SevenNet-l3i5 (machine-learned potential) run on ordered Sc0.25Al0.5In0.25N (#65) finished: formation energy = -0.82 eV/atom
MACE-MPA-0+D3(BJ) (machine-learned potential) run on Sb2SeTe2 (#6) finished: volume = 29.8 Å³/atom [experiment: Sb2SeTe2 (R-3m): volume = 30.32 Å³/atom (302 K, diffraction)]